Simulation summary

Crystal & Symmetry & System & Method & Remark & Result & experiment \\
\hline
Cu3AsSe4 & Pmn21 & - & r2SCAN meta-GGA & the crystal is unstable & negative of the reaction energy for O2 uptake 4.04 eV per molecule & - \\
orthorhombic magnesium silicon nitride & Pna21 & - & r2SCAN meta-GGA & - & density 3.15 g/cm³; energy above the lowest-energy combination of other phases -183 meV/atom; E_coh per atom 5.36 eV/atom & density = 3140 kg/m³ (ceramic, 300 K) \\
KNa2YBr6 (10-17) surface & R3 & - & r2SCAN+rVV10 & - & surface energy σ 0.25 J/m^2 & - \\
LaCo2GeN & Cmcm & - & r2SCAN meta-GGA & - & highest magnetic moment on any atom 1.30 μ_B; magnetization 0.00 T; absolute value of the spin polarization at E_F 0.00 %; FM stabilisation energy against the most favourable competing order -19 meV per magnetic atom & - \\
2H-CuScO2 & P63/mmc & - & r2SCAN meta-GGA & - & mean atomic volume 12.7 Å3/atom & volume = 12.79 Å³/atom (250 K, diffraction) \\
RbK2Au3P2 & R-3m & - & r2SCAN+rVV10 & - & mean atomic volume 26.4 Å3/atom & - \\
Hf4NiGa & P4/mcc & - & r2SCAN meta-GGA & the magnetic order is undecided & total magnetic moment per atom 0.09 Bohr magnetons per atom & - \\
ordered PbTe0.75Se0.25 & P2/c & - & r2SCAN+rVV10 & - & bulk modulus B 47 GPa & - \\
B6P (boron subphosphide) & R-3m & - & r2SCAN meta-GGA & - & total magnetic moment per atom 0.00 Bohr magnetons per atom & - \\
SrPdSn3 & I4mm & - & DFT (PBEsol) & - & total magnetic moment per atom 0.00 Bohr magnetons per atom & - \\
Zr2V2C3 & C2/m & double counting: fixed, bands: pbesol, kelvin: 600 & PBEsol+DMFT at 600 K with a fixed double counting & - & proportion of states on the magnetic ions at the poorer edge of the DMFT band gap, defined as 0 if the gap is absent or set by a broad band 0.00 % & - \\
YTh3As4 & Pm-3m & - & r2SCAN meta-GGA & - & modulus of elasticity in shear 54 GPa; modulus of elasticity in tension 137 GPa & - \\
Zn4TeSe3 & R3m & - & r2SCAN, harmonic & - & minimum optical phonon frequency at q = 0 (r2SCAN, imaginary given as negative) 39 cm-1; highest optical phonon frequency at the Gamma point calculated with r2SCAN without LO/TO splitting 235 cm-1; lowest cell-doubling phonon frequency (r2SCAN, negative if imaginary) 24 cm-1; wavenumber of the largest imaginary mode at the r²SCAN level (written as negative, 0 if absent) 0 cm-1; r²SCAN maximum phonon frequency ω_max 242 cm-1; avg. phonon freq. (DFT, r2SCAN) 145 cm-1 & - \\
rock-salt holmium monoarsenide & - & - & r2SCAN meta-GGA & - & critical tensile strain ε_c at peak stress 20 %; ideal tensile strength along ⟨100⟩ 12.4 GPa & - \\
VNi9Sn2 & P4/mmm & - & r2SCAN meta-GGA & - & mean atomic volume 12.0 Å3/atom & - \\
Na4RuO4 & I4/m & - & r2SCAN meta-GGA & the magnetic order is undecided & highest magnetic moment on any atom 1.00 μ_B; magnetization 0.00 T; FM stabilisation energy against the most favourable competing order 0.0 meV per magnetic atom & - \\
BeAl2SiN4 & Pc & - & r2SCAN+rVV10 & - & bulk modulus B 223 GPa & - \\
chalcopyrite AgGaS2 & I-42d & - & HSE06+D3 & - & B (HSE06) 73 GPa; shear modulus (HSE06) 20 GPa; E (HSE06) 56 GPa; average speed of sound 2.318 km s⁻¹; minimum single-crystal shear modulus G_min 12.3 GPa & bulk modulus = 67 GPa (chalcopyrite), shear modulus = 19 GPa, Young's modulus = 52 GPa \\
ordered BeSiAs0.5P1.5 & C2 & - & diffusion Monte Carlo on cohesion (with LDA's fixed nodes) & - & E_coh (DMC) 4.04 eV/atom & - \\
NbV2P & P42/n & - & r2SCAN meta-GGA & - & density 6.69 g/cm³; energy above the lowest-energy combination of other phases 123 meV/atom; E_coh per atom 5.44 eV/atom; density of states at the Fermi level 0.69 per eV per atom & - \\
Y2Te5O13 & P-1 & - & r2SCAN+U & - & formation enthalpy -1.95 eV/atom & - \\
MnCo2 & P-3m1 & - & r2SCAN meta-GGA & - & highest magnetic moment on any atom 3.40 μ_B; magnetization 2.37 T; absolute value of the spin polarization at E_F 50 %; FM stabilisation energy against the most favourable competing order 190 meV per magnetic atom & - \\
Er2V2O7 & Fd-3m & - & r2SCAN meta-GGA & - & mean atomic volume 11.1 Å3/atom & - \\
double perovskite Na2LiAlH6 & - & - & r2SCAN meta-GGA & - & bulk modulus B 37 GPa & - \\